First-principles data

crystal	symmetry	system	experiment	theory	remark	result
Hg₂MgS₃	No. 9	-2.4% [010] uniaxial strain	-	HSE06	-	lattice parameter a 7.221 angstrom; unit cell dimension b 12.07 angstrom; cell length c 7.245 angstrom; theoretical density 5.861 g/cm³; mean NN distance 2.482 angstrom; min. S–1NN distance 2.439 angstrom
Cs2ZnCdAs2	P-4m2	-	-	HSE06	-	lattice parameter a 4.554 angstrom; cell length c 8.932 angstrom; theoretical density 5.319 g/cm³; mean NN distance 3.012 angstrom
Ta2Cr3C2N3	P3m1	-1.5% biaxial strain in the (0001) plane	-	r2SCAN	-	lattice parameter a 2.782 angstrom; cell length c 13.66 angstrom; theoretical density 10.59 g/cm³; mean NN distance 2.067 angstrom; min. Ta–1NN distance 2.199 angstrom; longest Ta bond length in the first coordination shell 2.239 angstrom
Al₅Mn₂Sc	No. 139	ε_biax = +0.8% in the (001) plane	-	r2SCAN	-	lattice parameter a 4.007 angstrom; cell length c 15.57 angstrom; theoretical density 3.848 g/cm³; mean NN distance 2.651 angstrom; min. Al–1NN distance 2.590 angstrom; longest Al bond length in the first coordination shell 2.926 angstrom
TiSn2Pt2Se10	P3m1	+1.2% uniaxial strain along [1-100]	-	r2SCAN+rVV10	-	lattice parameter a 3.773 angstrom; cell length c 28.87 angstrom; theoretical density 6.888 g/cm³; mean NN distance 2.603 angstrom; min. Sn–1NN distance 2.691 angstrom; longest Sn bond length in the first coordination shell 2.710 angstrom
C₅₂H₆₂Si₂	No. 2	under 1.5 GPa	C52H62Si2 (P-1): a = 7.7, b = 8.246, c = 17.916 Å (single crystal, 123 K, single-crystal X-ray diffraction, on the paper's own axes)	r2SCAN+D3(BJ)	-	lattice parameter a 7.250 angstrom; unit cell dimension b 7.817 angstrom; theoretical density 1.289 g/cm³; mean NN distance 1.148 angstrom; min. Si–1NN distance 1.815 angstrom; longest Si bond length in the first coordination shell 1.888 angstrom
beta-ZnCePO	-	-	a = 4.012, c = 31.21 Å	PBEsol	-	lattice parameter a 3.931 angstrom; cell length c 30.45 angstrom; theoretical density 6.174 g/cm³; mean NN distance 2.353 angstrom
Ga₂CdPtBa	No. 119	-	-	r2SCAN	-	lattice parameter a 4.602 angstrom; theoretical density 8.407 g/cm³; mean NN distance 2.829 angstrom; min. Ba–1NN distance 3.548 angstrom; longest Ba bond length in the first coordination shell 3.566 angstrom
Pb₈S₅SeTe₂	No. 10	-	-	HSE06	-	lattice parameter a 7.511 angstrom; unit cell dimension b 4.337 angstrom; cell length c 14.38 angstrom; theoretical density 7.746 g/cm³; mean NN distance 3.016 angstrom; conventional unit-cell parameter β 99.97 deg
CdZrSi2O7	C2	-1.5% uniaxial strain along [100]	-	HSE06	-	lattice parameter a 6.710 angstrom; unit cell dimension b 8.678 angstrom; cell length c 4.763 angstrom; theoretical density 4.566 g/cm³; mean NN distance 1.718 angstrom; min. Cd–1NN distance 2.213 angstrom
AuCaBa₂	No. 59	-	-	r2SCAN	doubtful	lattice parameter a 4.255 angstrom
Mo3Ru3Ga2	R3m	+1% biaxial strain in the (0001) plane	-	r2SCAN	-	lattice parameter a 4.380 angstrom; cell length c 21.06 angstrom; theoretical density 10.40 g/cm³; mean NN distance 2.605 angstrom; min. Mo–1NN distance 2.571 angstrom; longest Mo bond length in the first coordination shell 2.689 angstrom
Nb2C	Pnma	-	Nb2C (hexagonal): density = 7.8 g/cm³ (298 K)	r2SCAN	-	lattice parameter a 10.97 angstrom; unit cell dimension b 3.092 angstrom; cell length c 4.975 angstrom; theoretical density 7.787 g/cm³; mean NN distance 2.179 angstrom
Sn₂Ge₂Si₃	No. 160	ε_biax = -1.6% in the (0001) plane	-	r2SCAN	-	lattice parameter a 4.057 angstrom; cell length c 71.27 angstrom; theoretical density 4.580 g/cm³; mean NN distance 2.446 angstrom; min. Ge–1NN distance 2.376 angstrom; longest Ge bond length in the first coordination shell 2.626 angstrom
Hf₃BN₂	No. 71	-	-	r2SCAN	-	lattice parameter a 3.266 angstrom; unit cell dimension b 4.596 angstrom; cell length c 9.800 angstrom; theoretical density 12.96 g/cm³; mean NN distance 2.298 angstrom
Nb7Ni6	R-3m	at 10 GPa	-	r2SCAN	-	lattice parameter a 4.831 angstrom; cell length c 26.40 angstrom; theoretical density 9.359 g/cm³; mean NN distance 2.517 angstrom; min. Ni–1NN distance 2.371 angstrom; longest Ni bond length in the first coordination shell 2.955 angstrom